Calculated properties

crystal  symmetry  system  functional  remark  result  experiment
perovskite strontium cobaltite  -  -  r²SCAN+U  -  maximum on-site magnetic moment 2.46 μB; magnetization 0.61 T; magnitude of the spin polarization at the Fermi level 1 %  ordered moment = 2.1 μB (cubic perovskite, polycrystal, for Co, electrochemical synthesis), saturation moment per atom = 0.5 μB (cubic perovskite)
F₆FeHe₂Si  I4/mmm  -  r²SCAN+U  -  magnetic moment per atom 0.00 μB per atom  -
AlIrS₃  R3c  -  r2SCAN  -  theoretical smallest direct gap 1.37 eV  -
AgAuLa₂  Fm3̄m  -  PBE  -  volumetric mass density 8.78 g/cm3; energy above the lowest-energy combination of other phases 23 meV per atom; cohesive energy Ec 4.03 eV per atom; density of states at the Fermi energy 1.00 per eV per atom  -
K2CoP2  Cmcm  j: 0.44, double counting: fixed, kelvin: 600  PBEsol+DMFT at 600 K with J = 0.44 eV and a fixed double counting, paramagnetic  -  charge gap of the paramagnetic DMFT solution 0.0 eV; correlation-induced mass enhancement calculated with DMFT 3.4; γ_DMFT per f.u. 51.0 mJ/(mol K²); largest long-lived local moment of the paramagnet along a single axis from dynamical mean-field theory 0.7 μB; largest unscreened (instantaneous) local moment along one axis within DMFT 1.36 μB  -
NaCl-type cadmium selenide  -  -  r²SCAN+rVV10  -  energy above the lowest-energy combination of other phases 58 meV per atom  -
Ho₂S₂Te  Immm  -  HSE06  4f levels left out  theoretical Eg 2.46 eV  -
CuLiSe₄Y₂  P3m1  -  r2SCAN  -  average volume per atom 24.2 A^3/atom  -
CuGdPb  P6₃/mmc  -  r2SCAN  -  maximum on-site magnetic moment 7.19 μB; magnetization 0.00 T; magnitude of the spin polarization at the Fermi level 0.0 %; energy by which FM order is favored over the best competing order -7 meV per magnetic atom  -
Ca2InN  Cmcm  -  PBE  -  magnetic moment per atom 0.00 μB per atom  -
Br₃Cl₃Hg₃In  R3̄  -  r²SCAN+rVV10  -  heat of formation -0.79 eV per atom  -
Li₂MnN₂  Ibam  metal: Li  r2SCAN  -  reduction potential vs. Li 0.82 V; Li capacity of the first reduction step 92 mAh/g; upper limit of the electrochemical stability window vs. Li 1.01 V; specific capacity for lithium removal in the first oxidation step 554 mAh/g  -
CrO₄Tc  P2₁/c  -  r²SCAN+U  -  heat of formation -1.98 eV per atom  -
Co₂O₂(SO₄)·2H₂O  I4̄  compare: mixture  LDA  -  volume V calculated within the local density approximation (LDA) 8.57 A^3/atom; LDA formation energy -1.397 eV per atom  -
K₅P₄U  Cmc2₁  -  PBE  -  average volume per atom 39.3 A^3/atom  -
AsGeLi₃Mn₂  P4mm  -  r2SCAN  -  energy by which FM order is favored over the best competing order -334 meV per magnetic atom  -